First-principles data

We ran r²SCAN on orthorhombic HfMoAl (#63) and found that its volume per atom is 17.5 Å^3/atom.
When orthorhombic CaNiGe2 (#63) is calculated with r²SCAN, the volume per atom is 18.2 Å^3/atom.
When orthorhombic BaCa2Au4Bi (#47) is calculated with r²SCAN, the volume per atom is 26.6 Å^3/atom.
When monoclinic Ra2LaI2Br5 (#11) is calculated with r2SCAN+rVV10, the volume per atom is 36.3 Å^3/atom.
We ran r2SCAN+rVV10 on InTiO(PO4) (Pna21) and found that its volume per atom is 13.6 Å^3/atom.
When monoclinic Ca3Ga2N4 (#15) is calculated with r2SCAN+rVV10, the volume per atom is 13.5 Å^3/atom.
When LiBaPbSn (Cmcm) is calculated with r²SCAN, the volume per atom is 30.6 Å^3/atom.
We ran r2SCAN+rVV10 on orthorhombic PtSnS (#29) and found that its volume per atom is 19.3 Å^3/atom.
When LiAlSi2O6 (P21) is calculated with r²SCAN, the volume per atom is 13.0 Å^3/atom. In the lab, LiAlSi2O6 (C2/c) shows a volume of 9.76 Å³/atom (298 K, diffraction).
When cubic Cu3ZrSe4 (#215) is calculated with GGA-PBEsol, the volume per atom is 22.1 Å^3/atom.
When trigonal ScI2 (#164) is calculated with GGA-PBEsol, the volume per atom is 32.2 Å^3/atom.
We ran r²SCAN on hexagonal Ra2TiSnO6 (#186) and found that its volume per atom is 14.9 Å^3/atom.
We ran r²SCAN on tetragonal HoPd2Ge2 (#129) and found that its volume per atom is 18.1 Å^3/atom. As measured, HoPd2Ge2 (I4/mmm) has a volume of 17.78 Å³/atom (diffraction).
When orthorhombic HoScB4 (#47) is calculated with r²SCAN, the volume per atom is 11.0 Å^3/atom.
When monoclinic Be2VO3F3 (#4) is calculated with r²SCAN, the volume per atom is 12.5 Å^3/atom.
When GeAsSe (P-3m1) is calculated with r2SCAN+rVV10, the volume per atom is 22.8 Å^3/atom. Experiment gives GeAsSe (Pnna) a volume of 24.94 Å³/atom (diffraction).